First-principles data

According to GGA-PBEsol, SnSi3O8 (Pmm2) (remark: doubtful: it includes the strain energy of another functional's geometry) has a ΔE vs. Immm order of 19.14 meV atom⁻¹. As measured, unstrained HfRhGe (P-62m) has a = 6.591, c = 3.882 Å (X-ray powder diffraction). At the r²SCAN level, HfRhGe (P6̄2m) (-3% biaxial strain in the (0001) plane) shows an a-axis length of 6.372 Å, a lattice parameter c of 4.038 Å, a calculated density of 12.42 g/cc, an average nearest-neighbor distance of 2.561 Å, a min. Rh–1NN distance of 2.448 Å and a maximum distance from Rh to its first-shell neighbors of 3.129 Å.